Computed values

When Ga2 S1 Se2 (Cm) is calculated with r2SCAN+D3(BJ), the calculated Eg (direct) is 1.438 eV.
When Ga3NPSb (P3m1) (at 8 GPa) is calculated with r2SCAN (remark: without LO-TO splitting), the top zone-centre optical mode is 612 1/cm.
We ran r2SCAN-L on Au3 Nb1 Ta1 (Cmcm) and found that its density of states within about 0.2 eV of the Fermi energy is 0.675 states/eV per atom.
When LaY3Fe4C4 (I4mm) is calculated with PBEsol, the bulk modulus B is 96 GPa.
When TaAsO5 (P4/nmm) is calculated with r2SCAN (remark: doubtful), the hole eff. mass (directional harmonic avg.) is 2.545 m₀.
When MgCdS2 (P-4m2) (-2.4% biaxial strain in the (001) plane) is calculated with BLYP, the V/N is 25.1 Å³ per atom.
When Br4 Cl2 Cs1 Li1 Sn1 (C2) is calculated with r2SCAN, the V/N is 36.0 Å³ per atom.
When Al1 Ga3 N1 Sb3 (Pm) is calculated with HISS, the density of states within about 0.4 eV of the Fermi energy is 0.079 states/eV per atom.
We ran MACE-MPA-0 (machine-learned potential) on Al1 As3 In4 Sb2 (R3m) (-1.5% biaxial strain in the (0001) plane) and found that its lowest zone-center optical phonon frequency (negative if imaginary) is 26.36 1/cm.
When Cd3 Hg2 S8 Zn3 (P3m1) (-3% biaxial strain in the (0001) plane) is calculated with r2SCAN, the calculated Eg (direct) is 0.852 eV.
We ran PET-OMAD-S+D3(BJ) (machine-learned potential) on S2 Te1 (C2) (+2.4% biaxial strain in the (100) plane) (remark: doubtful: it relaxed to a cell whose proportions differ from the given one's by over 8%) and found that its V/N is 22.4 Å³ per atom.
We ran r2SCAN on hexagonal NbB2 (+1.2% shear strain between [11-20] and [0001]) (remark: without LO-TO splitting) and found that its top zone-centre optical mode is 796 1/cm.
When AuCu I (+1% uniaxial strain along [100]) is calculated with EAM (force field), the lowest zone-center optical phonon frequency (negative if imaginary) is 148.4 1/cm.
When unstrained CdSnO3 (ilmenite, R-3) is measured, the band gap is 3.07 eV. When ilmenite CdSnO3 (R-3) (+1.5% uniaxial strain along [11-20], other dimensions held) is calculated with GW (G₀W₀@PBE), the calculated band gap Eg is 2.15 eV.
When Ba1 Co1 Ir2 (R3m) is calculated with r2SCAN+rVV10, the density of states within about 0.2 eV of the Fermi energy is 0.523 states/eV per atom, the mean Fermi velocity ⟨vF⟩ is 3.994 10⁵ m/s, the spin polarization around the Fermi energy is -19.45 % and the largest atomic spin magnetic moment is 1.867 Bohr magnetons.
We ran r2SCAN on Ta2W2Mo (I4mm) and found that its V/N is 16.5 Å³ per atom.
We ran HSE06 on Ga2 N1 P1 (P4/mmm) (remark: without LO-TO splitting) and found that its top zone-centre optical mode is 385 1/cm.
We ran PBEsol on AlRh6Si4 (P-6m2) (remark: without LO-TO splitting) and found that its top zone-centre optical mode is 456 1/cm.
When TaW2Mo (C2/m) is calculated with EAM (force field), the arithmetic mean of the Voigt and Reuss shear moduli is 123.3 GPa, the modulus of elasticity (Hill average) is 320.5 GPa, the Poisson's ratio νH in the Hill approximation is 0.300, the longitudinal wave speed cL in a polycrystal is 5.118 km s⁻¹, the polycrystalline transverse sound velocity is 2.737 km s⁻¹ and the Debye temperature from elastic constants is 359.3 K.
When Ag1 Al1 Se4 Zn2 (I-42m) is calculated with PET-MAD-S 1.6 (machine-learned potential), the V/N is 23.6 Å³ per atom.
When Heusler TiFe2Sn (Fm-3m) (+1.8% shear strain between [001] and [110]) is calculated with HSE06, the calculated Eg (direct) is 1.558 eV, the energy difference ΔE with respect to the unstrained lattice is 2.035 meV atom⁻¹ and the τ_shear is 2.734 GPa.
As measured, LaAg (Pm-3m) has a volume of 26.58 Å³/atom (diffraction). We ran PBEsol on CsCl-type LaAg (Pm-3m) and found that its V/N is 26.4 Å³ per atom.
We ran HSE06 on Ir1 V1 (P2_1/m) (remark: doubtful: it includes the strain energy of another functional's geometry) and found that its formation energy from the elements is -0.55 eV atom⁻¹.
When rock-salt MgSe (Fm-3m) is calculated with HSE06, the V/N is 20.4 Å³ per atom.